Computed values

BEEF-vdW predicts that CsCdInTe3 (C2/c, monoclinic) has an E_f of -0.67 eV per atom.
HSE06, corrected for spin-orbit coupling gives RbSb (P212121, orthorhombic) an E_f of -0.49 eV per atom. When it is measured, the formation enthalpy is -0.5182 eV/atom (298.15 K, National Bureau of Standards selected value).
r2SCAN0 predicts that Cs2CuCl4 (Pnma) has an E_f of -1.75 eV per atom.
vdW-DF-cx gives zincblende manganese sulfide an E_f of -0.61 eV per atom. In experiments on it, the formation enthalpy is -47.6 kcal/mol (β, sphalerite, 298 K).
r²SCAN gives Sc2Al (P63/mmc, hexagonal) an E_f of -0.38 eV per atom.
r2SCAN0 predicts that Rb2CuCl4 (rubidium tetrachlorocuprate) (Cmce, orthorhombic) has an E_f of -1.72 eV per atom.
optB88-vdW predicts that LaB4 (lanthanum tetraboride) (P4/mbm, tetragonal) has an E_f of -0.59 eV per atom.
r2SCAN+D3 predicts that Heusler Ni2TiGa (Fm-3m, cubic) has an E_f of -0.58 eV per atom. As measured, Ni2TiGa (Fm-3m) has a formation enthalpy of -0.441 eV per atom (give or take 0.023, by high-temperature direct reaction calorimetry).
r2SCAN+D4 predicts that Ba2V2Te2O11 (P21/m, monoclinic) has an E_f of -2.38 eV per atom.
HSEsol predicts that CsCl-type ZrIr has an E_f of -0.87 eV per atom.
vdW-DF-cx predicts that SnP2S6 (R3, rhombohedral) has an E_f of -0.30 eV per atom.
HSE06+D3 gives SrCrO4 (strontium chromate) (P21/c, monoclinic) an E_f of -2.26 eV per atom. In experiments on it, the formation enthalpy is -1435 kJ/mol (monoclinic).
r2SCAN+D4 gives Ba6Al4(B6O13)(B6O14)(BO3)2 (P-1, triclinic) an E_f of -2.98 eV per atom.
rVV10 predicts that Heusler Cu2MnIn has an E_f of 0.12 eV per atom.
r2SCANh predicts that BaCuSeF (P4/nmm) has an E_f of -2.32 eV per atom.
r²SCAN gives CuAl2-type dimanganese boride an E_f of -0.27 eV per atom. Measurements on it find a formation enthalpy of -91.6 kJ/mol, or -0.316 eV/atom (tetragonal, 298 K).